TlI (thallium(I) iodide) (space group Fm3̄m)
functional: r²SCAN+rVV10
K/μ: 2.73
longitudinal wave velocity: 2.05 km/s
transverse acoustic velocity: 1.02 km/s
vm: 1.14 km/s
Debye temperature TD: 98 K
theoretical minimum κL: 0.19 W/m·K
experiment: TlI (Cmcm): Debye temperature 103 K (polycrystal, calorimetric, specific heat at 1.7-20 K)

MgPt3Zn2 (space group P4/mmm)
functional: r²SCAN
plasma frequency: 6.94 eV
root mean square (RMS) electron velocity on the Fermi surface: 11.6 ×10⁵ m/s
bulk resistivity × electron mean free path: 12.4 ×10⁻¹⁶ Ω m²
plasma frequency along the direction where it is lowest: 6.76 eV
ωp,max: 7.28 eV
resistivity–mean free path product along the best axis: 11.2 ×10⁻¹⁶ Ω m²

C11H14O3 (space group P1)
functional: r²SCAN+rVV10 shifted to the HSE06 gap
index of refraction at 53° to the b-axis for a wavelength of 589 nm: 1.62
index of refraction at 44° to the b-axis for a wavelength of 589 nm: 1.67
refractive index at 42° from [001] at a wavelength of 589 nm: 1.70

Sc3Al5O12 (space group Ia-3d)
functional: r²SCAN with spin–orbit coupling
spin-orbit-induced spin splitting in the valence band: 0.00 meV
valence-band spin-splitting constant: 0.00 eV Å
CB spin splitting: 0.00 meV
linear spin-splitting coefficient of the conduction band: 0.00 eV Å

AgGaAl (space group I4mm)
functional: r²SCAN
4d orbital population per Ag atom (occupied states): 9.8
occupied Ag 4d band center relative to the Fermi level: -5.61 eV
4s orbital population per Ga atom (occupied states): 1.3
occupied Ga 4s band center relative to the Fermi level: -5.72 eV
4p orbital population per Ga atom (occupied states): 2.1
occupied Ga 4p band center relative to the Fermi level: -4.25 eV

RbInSnF₆ (space group P312)
functional: r²SCAN with spin–orbit coupling
spin-orbit-induced spin splitting in the valence band: 4 meV
CB spin splitting: 0.00 meV

SrAgAuGa₂ (space group Imm2)
functional: r²SCAN
incompressibility: 69 GPa

FeNiRh (space group I4mm)
functional: r²SCAN
iron electric field gradient (Vzz): 1.74 ×10²¹ V/m²
Fe-site field-gradient asymmetry parameter: 0.00
nickel electric field gradient (Vzz): -3.64 ×10²¹ V/m²
Ni-site field-gradient asymmetry parameter: 0.00
magnitude of the Ni quadrupole coupling constant: 14.3 MHz
highest-frequency Ni NQR line: 7.14 MHz

YSc₆Hf₂ (space group P6̄m2)
functional: r²SCAN
nearest-neighbour spacing d(Sc–Sc): 3.08 Å
Sc–Hf nearest-neighbor distance: 3.11 Å
nearest-neighbour spacing d(Y–Y): 3.30 Å

BaEuH₂Br₂ (space group P4mm)
functional: r²SCAN shifted to the HSE06 gap
long-wavelength index of refraction: 1.90
clamped-ion dielectric permittivity ε(∞): 3.60
RI at 589 nm: 1.95
double refraction at long wavelengths: 0.004
birefringence value (Δn) at λ = 589 nm: 0.002
constringence: 23

Y6As5Se (space group C2/m)
functional: r²SCAN
plasma frequency: 3.34 eV
root mean square (RMS) electron velocity on the Fermi surface: 7.90 ×10⁵ m/s
bulk resistivity × electron mean free path: 35.1 ×10⁻¹⁶ Ω m²
plasma frequency along the direction where it is lowest: 3.28 eV
ωp,max: 3.41 eV
resistivity–mean free path product along the best axis: 33.7 ×10⁻¹⁶ Ω m²

MgMo₂O₅ (space group Cmcm)
functional: r²SCAN
magnetic transition temperature from mean-field theory (MFT): 364 K
maximum magnon velocity v_max: 32 km/s

La₆PaO₁₂ (space group R3̄)
functional: r²SCAN
heat of formation: -3.67 eV per atom

Cu₇Ti₁₀S₂₀ (space group Cm)
functional: r²SCAN
Cu 3d projected DOS at the Fermi level (states/eV per Cu atom): 0.093
Ti 3d projected DOS at the Fermi level (states/eV per Ti atom): 1.23
S 3p projected DOS at the Fermi level (states/eV per S atom): 0.11

MgMnO(AsO₄) (space group P2₁2₁2₁)
functional: r²SCAN+U
electron m* (∥ a): 0.93 m₀
electron effective mass me* along the b direction: 1.3 m₀
me* along c: 1.4 m₀

LiPbPuO₅ (space group C2/c)
functional: r²SCAN
energy offset ΔE to the next same-spin valence band: 0.20 eV

CaMg₂Ag₄Zn (space group R3̄m)
functional: r²SCAN
calcium electric field gradient (Vzz): -0.87 ×10²¹ V/m²
Ca-site field-gradient asymmetry parameter: 0.00
magnitude of the Ca quadrupole coupling constant: 0.860 MHz
highest-frequency Ca NQR line: 0.184 MHz
magnesium electric field gradient (Vzz): 1.08 ×10²¹ V/m²
Mg-site field-gradient asymmetry parameter: 0.00

NiPdS2 (space group P-4m2)
functional: r²SCAN
elastic tensor component C11: 173 GPa
elastic tensor component C12: 39.2 GPa
elastic tensor component C13: 95.8 GPa
elastic tensor component C33: 263 GPa
elastic tensor component C44: 9.7 GPa
elastic tensor component C66: 8.7 GPa

La₃AmO₇ (space group Cmcm)
functional: r²SCAN
m*_DOS (electrons): 8.8 m₀
NC (300 K): 6.6e+20 per cm³
gap to the next-higher conduction band in the same spin channel: 0.07 eV
exchange splitting between the conduction band minima of the two spin channels: 1.78 eV
effective mass of a hole (m*h): 3.8 m₀
density of states effective mass of holes: 2.2 m₀

MnSnO₄ (space group I4̄m2)
functional: HSE06
calculated E_gap: 0.90 eV

Sc₂Pd₃Au₂ (space group C2/m)
functional: r²SCAN
elastic tensor component C46: 0.2 GPa

Cs₂LiCr(CN)₆ (dicesium lithium hexacyanochromate(III)) (space group Fm3̄m)
functional: r²SCAN
conduction-band effective mass: 2.10 m₀

C18H12N6O4Zn (space group C2)
functional: r²SCAN with spin–orbit coupling
spin-orbit-induced spin splitting in the valence band: 0.00 meV
CB spin splitting: 0.00 meV

CsLiOsCl₆ (space group P312)
functional: r²SCAN+rVV10
volume: 29.7 Å^3/atom

BaAgB₃S₆ (space group Cc)
functional: r²SCAN
incompressibility: 26 GPa

MnUO₄ (manganese uranate) (space group Cmmm)
functional: r²SCAN+U shifted to the HSE06 gap
n (E ∥ a, λ = 589 nm): 2.56
refractive index nb at 589 nm: 3.14
n (E ∥ c, λ = 589 nm): 2.87

ScNi₁₅Al₄ (space group P4/mmm)
functional: r²SCAN
density of states at the Fermi energy: 0.55 per eV per atom

ScNbAs₂ (space group R3m)
functional: r²SCAN
incompressibility: 123 GPa

CsNb6I11 (space group P6322)
functional: r²SCAN+rVV10
heat of formation: -0.72 eV per atom

Hf2CoIr (space group Fm-3m)
functional: r²SCAN
ε″ (interband, 0.5 eV): 36
ε″ (interband, 0.75 eV): 37
ε″ (interband, 1 eV): 23
ε″ (interband, 1.25 eV): 16
ε″ (interband, 1.5 eV): 19
ε″ (interband, 2 eV): 27

Na2SrHgSb2 (space group Pmc21)
functional: r²SCAN+rVV10
average QTAIM atomic volume of Na: 11.0 Å³
average QTAIM atomic volume of Sr: 20.6 Å³
average QTAIM atomic volume of Hg: 30.8 Å³
average QTAIM atomic volume of Sb: 50.2 Å³

SrCa₂VCl₈ (space group P2/m)
functional: r²SCAN+U+rVV10
total magnetic moment per atom: 0.00 μB/atom